| formula | space group | case | experimental value | functional | remark | result |
|---|---|---|---|---|---|---|
| trigonal PtRbO$_6$Cl | No. 149 | -1% uniaxial deformation along [0001] | - | optB88-vdW | - | mean atomic volume 15.0 Å³ per atom |
| Ga4P3Bi | P-43m | - | - | DFT-PBEsol | - | frequency of the lowest Γ-point optical mode (negative values denote imaginary frequencies) 60.83 cm-1; average lattice thermal conductivity at 300 K 15.29 W/m-K; average lattice thermal conductivity of the isotopically pure crystal at 300 K 15.60 W/m-K |
| Cu2CdIn2Se5 | Cm | - | - | DFT (r2SCAN) | - | ΔH$_f$ -0.59 eV atom⁻¹ |
| triclinic CuMo$_4$ | No. 2 | - | - | DFT (r2SCAN) | - | electronic DOS in a window of about ±0.4 eV centered on the Fermi energy 0.829 states/eV per atom; frequency of the highest optical mode at Γ in the computed cell 239.8 cm-1 |
| triclinic ScRbC$_2$S$_2$O$_4$ | No. 2 | - | - | DFT (r2SCAN) | - | hole effective mass (harmonic mean over directions) 1.694 m_e; frequency of the highest optical mode at Γ in the computed cell 1460 cm-1 |
| tetragonal Cu$_6$PdPt | No. 123 | at the lattice parameters of PtNiCu$_6$ | - | r2SCAN+rVV10 | - | theoretical band gap E$_g$ 0.00 eV |
| hexagonal PdIrGe | No. 189 | - | - | rev-vdW-DF2 | - | mean atomic volume 15.4 Å³ per atom |
| FeB | P-6m2 | - | - | PBEsol+SOC | - | electronic DOS in a window of about ±0.2 eV centered on the Fermi energy 0.444 states/eV per atom; avg. Fermi velocity v$_F$ 3.609 10⁵ m/s |
| orthorhombic ScZrY$_2$P$_2$ | No. 71 | (001) plane strained biaxially by +1.6% | - | DFT (r2SCAN) | - | frequency of the lowest Γ-point optical mode (negative values denote imaginary frequencies) 122.2 cm-1 |
| monoclinic Sn$_5$S$_4$Te | No. 12 | - | - | PET-OMAD-S (machine-learned potential) | - | VRH shear modulus G 25.07 GPa; Young's modulus (Voigt–Reuss–Hill average) 64.88 GPa; polycrystalline Poisson's ratio ν (Hill average) 0.294; longitudinal sound speed in the polycrystalline material 3.902 km/s; polycrystalline shear wave velocity 2.108 km/s; Debye temperature (elastic) 239.6 K |
| InAl2As2P | P3m1 | - | - | SevenNet-0 (machine-learned potential) | - | mean atomic volume 24.4 Å³ per atom |
| In3AlPSb3 | P3m1 | - | - | DFT (r2SCAN) | - | mean atomic volume 31.3 Å³ per atom |
| tetragonal V$_2$InLuO$_8$ | No. 82 | - | - | PET-OMat-S (machine-learned potential) | - | frequency of the lowest Γ-point optical mode (negative values denote imaginary frequencies) 112.5 cm-1 |
| trigonal Al$_2$AsSb | No. 156 | - | - | DFT-PBEsol | doubtful: the gap is so narrow that the bands may be inverted | hole effective mass (harmonic mean over directions) 0.221 m_e |
| CaScZnGa | F-43m | - | - | TPSS | - | mean atomic volume 20.9 Å³ per atom |
| tetragonal AlMnW | No. 107 | - | - | MACE-MPA-0 (machine-learned potential) | - | bulk elastic modulus 189 GPa |
| NaSr2AcSe4 | P2/m | - | - | DFT-PBEsol | - | bulk elastic modulus 43 GPa |
| monoclinic CdKCsO$_2$ | No. 12 | - | - | DFT-PBEsol | - | ΔH$_f$ -1.11 eV atom⁻¹ |
| Li2TiF6 | P-31m | - | - | DFT (LDA) | doubtful: it includes the strain energy of another functional's geometry | ΔH$_f$ -3.47 eV atom⁻¹ |
| MgHf3As4 | Pm-3m | - | - | HISS | - | theoretical band gap E$_g$ 0.00 eV |
| tetragonal AgCuZr$_4$ | No. 123 | - | - | DFT-PBEsol | - | electronic DOS in a window of about ±0.2 eV centered on the Fermi energy 0.693 states/eV per atom; VRH shear modulus G 43.27 GPa; Young's modulus (Voigt–Reuss–Hill average) 115.4 GPa; second-order elastic constant C$_{11}$ 175.8 GPa; second-order elastic constant C$_{12}$ 62.52 GPa; second-order elastic constant C$_{13}$ 104.6 GPa |
| tetragonal Zn$_2$ScLa | No. 123 | - | - | DFT (LDA) | - | electronic DOS in a window of about ±0.2 eV centered on the Fermi energy 1.046 states/eV per atom; avg. Fermi velocity v$_F$ 2.734 10⁵ m/s |
| tetragonal BiCs$_2$OF$_5$ | No. 107 | - | - | DFT-PBEsol | - | mean atomic volume 22.5 Å³ per atom |
| monoclinic Zn$_4$PbTe$_2$Se$_3$ | No. 8 | - | - | DFT-PBEsol | - | static k value 12.9 |
| half-Heusler NiLuSb | No. 216 | at p = 4 GPa | NiLuSb (F-43m) at ambient pressure: volume 20.04 Å³/atom (diffraction) | DFT-PBEsol | - | mean atomic volume 19.0 Å³ per atom |
| rhombohedral SnGe$_4$ | No. 160 | at p = 3 GPa | - | hybrid DFT (HSE06) | - | mean atomic volume 24.2 Å³ per atom |
| Ta2WCN2 | Amm2 | - | - | hybrid DFT (HSE06) | doubtful: it includes the strain energy of another functional's geometry | ΔH$_f$ -0.90 eV atom⁻¹ |
| cubic GaCuPdMg | No. 216 | - | - | DFT (r2SCAN) | without LO-TO splitting | highest phonon wavenumber at q = 0 (without LO–TO splitting) 285 cm-1 |
| monoclinic AcSr$_2$NaTe$_2$Se$_2$ | No. 10 | - | - | DFT (LDA) | - | formation energy referenced to the P2/m phases of NaSr$_2$AcTe$_4$ and NaSr$_2$AcSe$_4$ 8.262 meV per atom |
| rock-salt CrC | - | (110) plane strained biaxially by -1.6% | - | PBEsol+DMFT | - | largest local d moment surviving at long times in the paramagnet 0.663 μ_B; max. instantaneous d moment 1.998 μ_B; quasiparticle mass enhancement factor m*/m$_b$ 1.688 |
| chalcopyrite SnCdAs$_2$ | - | - | - | DFT (r2SCAN) | without LO-TO splitting | highest phonon wavenumber at q = 0 (without LO–TO splitting) 226 cm-1 |
| rhombohedral Y$_3$C | No. 167 | - | - | DFT (r2SCAN) | - | mean atomic volume 25.2 Å³ per atom |